DFT results

DFT (r2SCAN) gives Ag3TaSe2Te2 [#35] a cell length a of 8.691 Å, a cell length b of 9.234 Å, a unit-cell parameter c of 6.324 Å, a density ρ of 6.005 g/cm3 and a mean distance to the closest neighbouring atom of 2.587 Å. DFT (r2SCAN) gives MgY2O4 [#227] a density ρ of 4.407 g/cm3, a mean distance to the closest neighbouring atom of 2.150 Å, a cell length a of 9.292 Å and an average distance between Mg and its 4 nearest neighbours of 2.101 Å. WC predicts that Mg2ScSn [#123] (-1.2% isotropic strain within the (001) plane) has a near-Fermi-level density of states (DOS, window half-width ≈ 0.2 eV) of 0.369 states/eV per atom, a Fermi-surface average of vF of 6.491 10⁵ m/s, an E_strained − E_unstrained of 2.985 meV/atom and a mean biaxial stress (tension positive) of -1.904 GPa. DFT (PBEsol) gives Rh5Co [#123] a net spin moment of 0.00 Bohr magnetons per atom. hybrid DFT (HSE06) gives Cs2ZnGeTe4 [#121] (in the Cs2ZnSnTe4 lattice) a mean distance to the closest neighbouring atom of 2.902 Å and a Ge-site bond length averaged over the 4 nearest neighbours of 2.616 Å. DFT (LDA) gives Sc2HfCu [P4/mmm] (+1% uniaxial strain along [001], other dimensions held) a near-Fermi-level density of states (DOS, window half-width ≈ 0.2 eV) of 0.993 states/eV per atom and a Fermi-surface average of vF of 2.866 10⁵ m/s. DFT (r2SCAN) predicts that TaNO [#109] (ε_biax = -4.5% in the (001) plane, all other strains zero) has a mean distance to the closest neighbouring atom of 1.919 Å, a shortest O nearest-neighbour distance of 1.899 Å and a distance from O to its farthest first-shell neighbor of 1.899 Å. SCAN+rVV10 gives Rb4NbO4 [#12] (remark: doubtful: it includes the strain energy of another functional's geometry) a formation energy per atom of -1.85 eV per atom. DFT (LDA) gives BaGa [#166] (uniaxial strain ε = +3% along [11-20]) a lowest ω_opt(Γ) (< 0 if imaginary) of 32.97 cm^-1. hybrid DFT (HSE06) predicts that Zn4STe3 [#160] has a calculated energy gap of 1.39 eV. DFT (PBEsol) predicts that Mg2Y3Ag [#123] has a lowest ω_opt(Γ) (< 0 if imaginary) of 73.94 cm^-1, a phonon-limited in-plane resistivity ρab at 300 K of 49.67 μΩ cm, a phonon contribution to the c-axis resistivity at 300 K of 59.65 μΩ cm, an e-ph coupling constant of 0.375 and an electronic mean free path ℓ at 300 K of 3.611 nm. PET-OMat-S (machine-learned potential) gives Hf4PdIn [#10] a V/N of 21.0 Å3/atom. optB86b-vdW gives Al3AsSb2 [#119] a me* of 0.12 m0. SevenNet-l3i5 (machine-learned potential) predicts that VTiCN [#160] (external pressure of 5 GPa) has a V/N of 9.2 Å3/atom. DFT (r2SCAN) gives TiV2Ga4 [#139] (remark: doubtful) an electron-phonon resistivity at 300 K of 40.2 μΩ cm. hybrid DFT (HSE06) predicts that CdZnSeTe [P3m1] has a cell length a of 4.331 Å, a unit-cell parameter c of 14.28 Å, a density ρ of 5.501 g/cm3, a mean distance to the closest neighbouring atom of 2.593 Å, a shortest Se nearest-neighbour distance of 2.467 Å and a distance from Se to its farthest first-shell neighbor of 2.658 Å. hybrid DFT (HSE06) predicts that ZrNbVW [#216] has a near-Fermi-level density of states (DOS, window half-width ≈ 0.2 eV) of 1.131 states/eV per atom and a Fermi-surface average of vF of 4.967 10⁵ m/s. hybrid DFT (HSE06) predicts that R-phase BiFeO3 (-1% isotropic strain within the (10-10) plane) has a V/N of 12.4 Å3/atom. Measurements on unstrained BiFeO3 (R3c) find a volume of 12.36 Å³/atom (296 K, diffraction). DFT (r2SCAN) predicts that HgZn5Se6 [#21] (remark: without LO-TO splitting) has a maximum zone-center phonon frequency (no LO-TO splitting) of 226 cm^-1. rVV10 predicts that SiSTe [#166] (-0.75% isotropic strain within the (0001) plane) has a near-Fermi-level density of states (DOS, window half-width ≈ 0.2 eV) of 0.415 states/eV per atom, an E_strained − E_unstrained of 1.197 meV/atom and a mean biaxial stress (tension positive) of -1.182 GPa. PET-MAD-S 1.6 (machine-learned potential) predicts that ScPt2Zn3 [#191] has a V/N of 16.2 Å3/atom. DFT (LDA) predicts that Mg2SeTe [#166] has a lowest ω_opt(Γ) (< 0 if imaginary) of 80.31 cm^-1. HISS predicts that W3Mn [#65] (remark: doubtful; without LO-TO splitting) has a maximum zone-center phonon frequency (no LO-TO splitting) of 252 cm^-1. DFT (r2SCAN) gives chalcopyrite MgSiP2 [I-42d] a cell length a of 5.713 Å, a unit-cell parameter c of 10.18 Å, a density ρ of 2.284 g/cm3, a mean distance to the closest neighbouring atom of 2.323 Å, a shortest Si nearest-neighbour distance of 2.250 Å and a distance from Si to its farthest first-shell neighbor of 2.250 Å. Experimentally, it has a = 5.718 Å (chalcopyrite, 298 K) and a density of 2.296 g/cm³ (chalcopyrite, X-ray).